DFT results

According to DFT-HSE06, SnHf2S2Se4 (space group C2) has a calculated direct band gap of 1.279 eV.

At the PBEsol+SOC level, CsNaSe (space group P42/mmc) shows a calculated direct band gap of 1.247 eV.

At the DFT-HSE06 level, RbKS5 (space group Cm) shows a calculated direct band gap of 2.638 eV.

At the HSE12 level, PbZn3Se3Te (space group R3m) (on the lattice of CdZn3Se3Te) shows a calculated direct band gap of 2.054 eV.

At the DFT-r2SCAN level, CuCd2InSe4 (space group Cm) (-1% (010) biaxial strain) (remark: doubtful: the gap is so narrow that the bands may be crossed or inverted) shows a calculated direct band gap of 0.017 eV. When unstrained CuCd2InSe4 (alloy, F-43m) is measured, the band gap is 1.05 eV.

According to r2SCAN+D3(BJ), Cd3HgSe3Te (space group P3m1) (remark: doubtful: the gap is so narrow that the bands may be crossed or inverted) has a calculated direct band gap of 0.116 eV.

According to PBEsol+D3, Ba2AuSb (space group R-3m) has a calculated direct band gap of 0.837 eV.

At the mBEEF level, Ag2Cu2TiTe4 (space group I-42m) (-1.5% biaxial strain in the (001) plane) shows a calculated direct band gap of 1.227 eV.

At the DD-PBE0 level, Cu2ZnSiS2Se2 (space group Fmm2) (at p = 4 GPa) shows a calculated direct band gap of 1.986 eV.

At the DFT-HSE06 level, RbNaZn2P2 (space group P-3m1) shows a calculated direct band gap of 1.609 eV.

According to DFT-HSE06, rock salt NaF (space group Fm-3m) (-1.5% (111) biaxial strain) has a calculated direct band gap of 8.727 eV. When unstrained NaF (Fm-3m) is measured, the band gap is 11.5 eV (approximate value).

According to B3PW91, GaAl2As3 (space group Imm2) (at p = 2 GPa) has a calculated direct band gap of 2.778 eV.

According to r2SCAN+D3(BJ), Li2BeGeSe4 (space group I-4) (in the unit cell of Li2BeSiSe4) has a calculated direct band gap of 2.760 eV.

According to DFT-PBEsol, Sb2O5 (space group Fdd2) (-1% biaxial strain in the (001) plane) has a calculated direct band gap of 1.426 eV.

At the r2SCAN+D3(BJ)+SOC level, Ca3PIBr2 (space group P4/mmm) shows a calculated direct band gap of 1.698 eV.

According to HSE12, ZnGa2PbN4 (space group Pmm2) has a calculated direct band gap of 0.756 eV.

According to DD-RSH-CAM, RbBiSTe (space group R3m) has a calculated direct band gap of 2.101 eV.

At the mBJ level, AlBP2 (space group R3m) (at p = 2 GPa) shows a calculated direct band gap of 2.256 eV.

At the evGW0@PBEsol level, Rb2SBr4 (space group I4/mmm) shows a calculated direct band gap of 4.531 eV.

At the DFT-HSE06 level, Al4PAsSb2 (space group R3m) (sheared by +1.2% between the [1-100] and [11-20] axes) shows a calculated direct band gap of 1.165 eV, an elastic strain energy of 0.474 meV/atom and a tangential stress of 0.499 GPa.

According to DFT-HSE06, Al4PAs3 (space group R3m) (+2% (0001) biaxial strain, out-of-plane dimension fixed) has a calculated direct band gap of 2.567 eV.

According to LAK, TaRuP (space group F-43m) has a calculated direct band gap of 1.884 eV.

According to LC-ωPBE, LiNbPtCd (space group F-43m) (in the unit cell of LiNbPtZn) has a calculated direct band gap of 5.595 eV.

According to DFT-r2SCAN, LuInSe2 (space group R3m) (+1% (0001) biaxial strain, out-of-plane dimension fixed) has a calculated direct band gap of 2.007 eV.